DFT results

Zn8S5Se2Te [#156], ε_biax = -1.5% in the (0001) plane by r2SCAN meta-GGA → (0001) out-of-plane strain 0.900 %
thortveitite-type Sc2Ge2O7 [C2/m] by HSE06 hybrid DFT → calculated lowest direct bandgap 6.323 eV
InGa3PNSb2 [#25] by r2SCAN meta-GGA → atomic volume 23 Å³/atom
NbMoRuCo [#216], -2.4% axial strain in the [111] direction by r2SCAN meta-GGA → average DOS within approximately ±0.2 eV of the Fermi level 0.880 states/eV per atom, average band velocity magnitude at EF 3.239 10⁵ m/s, spin polarization near the Fermi level 2.86 %, maximum spin magnetic moment on a single atom 1.933 μ_B
BaSr2CaTe4 [#10] by DFT (PBEsol) (remark: doubtful) → electron effective mass m* 0.34 m_0
CO2-III [Cmce], at 2 GPa by HISS → calculated bandgap energy 9.5 eV
Zr2Pd2InBi [#122] by DFT (PBEsol) → atomic volume 22 Å³/atom
V2PdHgS4 [#149] by r2SCAN meta-GGA → mass density 6.560 g/cc, average nearest-neighbor distance 2.347 Å, cell parameter a 5.506 Å, c 15.53 Å, average distance from the Hg site to its 2 nearest neighbors 2.545 Å
rock-salt CdS [Fm-3m] by r2SCAN meta-GGA → atomic volume 20 Å³/atom [measured: CdS (F-43m): volume 24.81 Å³/atom (diffraction)]
V5W2Cr [#139], at p = 12 GPa by DFT (PBEsol) → atomic volume 13 Å³/atom
SrO2 [#62], biaxially strained by +1.5% in the (010) plane, cell otherwise fixed by HLE17 (remark: doubtful: the k-points may have missed a band edge, or a crossing of bands) → electron effective mass m* 1.39 m_0
TiCl2 [Fmm2], +0.5% biaxial strain in the (010) plane by r2SCAN+D3(BJ) (remark: doubtful) → electron effective mass m* 1.20 m_0
In4GaAs5 [#82] by WC (remark: doubtful: it includes the strain energy of another functional's geometry) → formation energy from the elements -0.2 eV/atom
MgCu2O3 [Pmmn], +1% uniaxial strain along [100], other dimensions held by DFT (PBEsol) → calculated bandgap energy 0.0 eV [measured: unstrained MgCu2O3 (Pmmn): band gap 1.0 eV]
Mn2Ir3Zn [#123] by OFR2 (remark: not the ground state; doubtful: it relaxed to a cell whose proportions differ from the given one's by over 8%) → average DOS within approximately ±0.2 eV of the Fermi level 0.743 states/eV per atom, spin polarization near the Fermi level 36.73 %, maximum spin magnetic moment on a single atom 2.808 μ_B
Ga4Al3SbAs6 [#160], sheared by +2.25% between the [11-20] and [0001] axes by MACE-MPA-0 (machine-learned potential) → E(ε) − E(0) 1.027 meV atom⁻¹, shearing stress 0.599 GPa
Ge4RuP4 [P1], -2.25% uniaxial strain along [100], other dimensions held by DFT (PBEsol) → mh* (harmonic average over directions) 0.564 m_0, E(ε) − E(0) 5.685 meV atom⁻¹, applied uniaxial stress (σ > 0 for tension) -4.410 GPa
Cd2Zn3S2Te3 [R3m], -2% biaxial strain in the (0001) plane by Stillinger-Weber (force field) → E(ε) − E(0) 9.385 meV atom⁻¹, average in-plane stress (tensile positive) -3.027 GPa
MoW5Ir4Ni2 [Cm], +2.4% biaxial strain in the (001) plane, other dimensions held by HSE06 hybrid DFT → average DOS within approximately ±0.4 eV of the Fermi level 0.588 states/eV per atom
InAl2B2BiSb4 [Imm2], +2.25% shear strain between [001] and [100] by r2SCAN meta-GGA → average DOS within approximately ±0.2 eV of the Fermi level 0.063 states/eV per atom, E(ε) − E(0) 1.694 meV atom⁻¹, shearing stress 0.956 GPa
TiRuAs [#189] by HSE06 hybrid DFT → calculated bandgap energy 0.0 eV
Ba3SSe2 [#164] by MACE-MPA-0 (machine-learned potential) → G_Hill 24.28 GPa, aggregate Young's modulus Y (VRH) 61.30 GPa, elastic modulus C11 73.67 GPa, elastic modulus C12 25.66 GPa, elastic modulus C13 29.86 GPa, elastic modulus C33 69.29 GPa
C5H5NO [#92], at p = 4 GPa by HSE06+D3 → calculated lowest direct bandgap 4.279 eV, mh* (harmonic average over directions) 2.459 m_0
WMoSSe3 [#11], at p = 0.5 GPa by vdW-DF-cx → calculated lowest direct bandgap 1.276 eV